First-principles data

Task: estimate the PBE result for alpha-WB (space group I41/amd).
Answer: bulk modulus 343 GPa
In experiments on it, the bulk modulus is 381 GPa (powder, radial X-ray diffraction in a diamond anvil cell to 36 GPa).